First-principles data

β-InSe (space group P63/mmc, No. 194), interstitial carbon atom (C_i)
functional: the study of a defect (r²SCAN+rVV10, against HSE06's band edges)
defect formation energy at mid-gap under the most favorable growth conditions: 4.62 eV
interstitial formation energy at mid-gap (elemental reference): 4.62 eV

LaCoN3 (space group C2/m)
functional: r2SCAN
bulk elastic modulus: 81 GPa

AlGaMg(001) surface (space group I41/amd, No. 141)
functional: r2SCAN
specific surface energy: 0.53 J m⁻²

Au5Ta (space group P4/mmm, No. 123)
functional: r2SCAN
V/N: 17.5 Å3/atom

CdRb2SiSe4 (space group I-42m, No. 121)
functional: r²SCAN+rVV10
density: 4.55 g/cm3
energy relative to the most stable decomposition products: 4 meV atom⁻¹
cohesive energy per atom: 3.36 eV per atom

BeGeN2 (space group Pna21, No. 33), interstitial oxygen atom (O_i)
functional: r²SCAN, against HSE06's band edges
position of the defect's donor level below E_CBM: 3.69 eV
defect acceptor level above the valence band edge: 3.32 eV
depth ΔE of the deepest defect level from the closer of Ec and Ev: 1.71 eV

Ti3SnO8 (space group Immm)
functional: a search for surface states (r²SCAN)
remark: may differ on a face or cut of like energy
calculated combined extension of occupied and unoccupied surface states into the gap: 0.36 eV
calculated band gap narrowing due to occupied surface states: 0.00 eV
calculated extension of empty surface states into the gap from the conduction band edge: 0.36 eV

CaCu5-type Cu5Y(30-31) surface
functional: r2SCAN
E_vac − EF: 3.85 eV

ZrFeIr (space group Imma), (112) surface
functional: r2SCAN
E_vac − EF: 4.09 eV

ilmenite-type SnCaO3
functional: r2SCAN
density: 5.14 g/cm3
energy relative to the most stable decomposition products: 13 meV atom⁻¹
cohesive energy per atom: 5.26 eV per atom
observed: SnCaO3 (perovskite type, Pnma): density = 5.572 g/cm³ (X-ray cell volume)

LaPdIn2 (space group Cmcm), (010) surface
functional: r2SCAN
E_vac − EF: 3.02 eV

ordered Hg0.25Cd0.75S (space group P-43m, No. 215), interstitial beryllium atom (Be_i)
functional: r²SCAN+rVV10, against HSE06's band edges
position of the defect's donor level below E_CBM: 0.28 eV
depth ΔE of the deepest defect level from the closer of Ec and Ev: 0.28 eV

PtCs2Sb2 (space group Cmcm, No. 63)
functional: HSE06
calculated Eg^dir: 1.44 eV
calculated band-gap energy (incl. SOC): 1.20 eV

Ru3Nb2Mg (space group P-3m1, No. 164)
functional: r2SCAN
density: 9.27 g/cm3
energy relative to the most stable decomposition products: -53 meV atom⁻¹
cohesive energy per atom: 5.98 eV per atom
total DOS at the Fermi energy: 0.17 per eV per atom

BaAu2SiSe4 (space group C2221)
functional: r²SCANh
calculated band gap Eg: 1.85 eV

orthorhombic CaZrO3 (space group Pnma), (001) surface
functional: r2SCAN
CO adsorption energy at a metal or metalloid cation site: -0.37 eV

Ga2ZrLi(311) surface (space group P4/mmm, No. 123)
functional: r2SCAN
E_vac − EF: 3.58 eV

SnInSe3 (space group P-31m, No. 162), elements: metals
functional: r²SCAN+rVV10
formation energy E_f of the most favorable swap defect between two different elements: 0.46 eV

Ruddlesden-Popper ZrBa2O4 (space group I4/mmm, No. 139)
functional: derived from the study of a defect (r²SCAN, against HSE06's band edges), and from the study of self-trapping (r²SCAN, with the carrier's self-interaction removed)
energy to replace an electron hole with H⁺: -1.23 eV

Nb4BaO6 (space group P4/mmm, No. 123)
functional: r2SCAN
density: 6.96 g/cm3
energy relative to the most stable decomposition products: -3 meV atom⁻¹
cohesive energy per atom: 6.74 eV per atom
total DOS at the Fermi energy: 0.21 per eV per atom

BiSr3N (space group P63/mmc, No. 194)
functional: HSE06
calculated band gap Eg: 0.84 eV
observed: BiSr3N (Pm-3m): optical gap = 0.89 eV (at an unstated temperature, by diffuse reflectance, on a powder)

ordered Sr0.25Ca0.75O (space group R-3m, No. 166)
functional: r²SCAN+rVV10
elastic shear modulus: 76 GPa
modulus of elasticity in tension: 186 GPa

β-Si3N4(10-10) surface
functional: r2SCAN
remark: may be polar
specific surface energy: 2.83 J m⁻²
observed: Si3N4 (phase not stated): mean surface energy = 1.8 J/m² (powder, clean, not oxidised)

CuBiSbAs (space group P4/mmm)
functional: r2SCAN
ΔHf: 0.21 eV per atom

Rh8BaK7Rb16Cl48 (space group Cm, No. 8)
functional: HSEsol
density: 2.76 g/cm3
energy relative to the most stable decomposition products: 22 meV atom⁻¹

Sc3FeGe3 (space group C2/m)
functional: r2SCAN
density: 5.40 g/cm3
energy relative to the most stable decomposition products: 27 meV atom⁻¹
cohesive energy per atom: 4.79 eV per atom
total DOS at the Fermi energy: 0.44 per eV per atom

AlInMnSe4 (space group I-4, No. 82)
functional: HSEsol
ΔHf: -0.90 eV per atom

ordered Mg0.5Zn0.5S (space group P-4m2, No. 115), interstitial nickel atom (Ni_i)
functional: the study of a defect (r²SCAN, against HSE06's band edges)
defect formation energy at mid-gap under the most favorable growth conditions: 1.63 eV
interstitial formation energy at mid-gap (elemental reference): 1.63 eV

Hf6GaN3 (space group P21/m, No. 11)
functional: r2SCAN
bulk elastic modulus: 172 GPa

Ag4TeSe2(10-2) surface (space group P1, No. 1)
functional: r²SCAN+rVV10
remark: may be polar
specific surface energy: 0.49 J m⁻²

InNaSe2 (space group I-42d, No. 122)
functional: r2SCAN
electronic contribution to the dielectric constant from r2SCAN: 4.91

ordered BiTe0.5Se2.5(100) surface (space group Cmcm, No. 63)
functional: r²SCAN+rVV10
specific surface energy: 0.23 J m⁻²